compound; space group; system; theory; result; experimental value
CsK; Pm-3m, No. 221; ε_biax = -3% in the (001) plane; LAK; volume 93.1 Å³/atom; -
CsCl-type RuAl; -; -; GGA-PBEsol; volume 13.2 Å³/atom; volume = 13.39 Å³/atom (diffraction)
Mn2B; I4/mcm, No. 140; -; GGA-PBEsol; volume 8.5 Å³/atom; volume = 9.29 Å³/atom (diffraction)
CsPbBrCl2 perovskite; P4/mmm, No. 123; ε_biax = -3% in the (100) plane; r²SCAN; volume 36.3 Å³/atom; -
Na3Hg; Fm-3m; -; WC; "density of states within about 0.2 eV of the Fermi level 0.422 states/eV per atom; mean Fermi velocity 7.956 10⁵ m/s"; -
SiSn; Pmma, No. 51; -; DFT-LDA; longest distance from Si to its first shell of neighbours 2.574 Å; -
K4ZnAs2; R-3m, No. 166; -; r²SCAN; calculated smallest direct gap 1.236 eV; -
Zn3S2Se; I-4m2; -; HSE06@PBE; calculated smallest direct gap 2.850 eV; -